## calcium hafnate (CaHfO3) [R-3], temperature: 300
r2SCAN meta-GGA results
κ_L along c at 300 K (r2SCAN-BTE): 8.02 W/mK

## TcReSe2S2 [P-1], temperature: 300
r²SCAN+rVV10 results
κ_L along c at 300 K (r2SCAN-BTE): 5.01 W/mK

## Sn2As5 [C2/m], temperature: 300
r2SCAN meta-GGA results
κ_L along c at 300 K (r2SCAN-BTE): 2.16 W/mK

## SnAuLa [F-43m], temperature: 300
r2SCAN meta-GGA results
κ_L along c at 300 K (r2SCAN-BTE): 2.41 W/mK

## AlAcO3 [Pm-3m], temperature: 300
r2SCAN meta-GGA results
κ_L along c at 300 K (r2SCAN-BTE): 15.80 W/mK

## BiSiTe3 [R-3], temperature: 300
r²SCAN+rVV10 results
κ_L along c at 300 K (r2SCAN-BTE): 0.76 W/mK
lab value: thermal conductivity = 1.01 W/(m K) (polycrystal, 310 K, less the electrons' part)

## barium diselenide (BaSe2) [C2221], temperature: 300
r²SCAN+rVV10 results
κ_L along c at 300 K (r2SCAN-BTE): 1.52 W/mK

## Be4GeTe5 [P3m1], temperature: 300
r²SCAN+rVV10 results
κ_L along c at 300 K (r2SCAN-BTE): 2.20 W/mK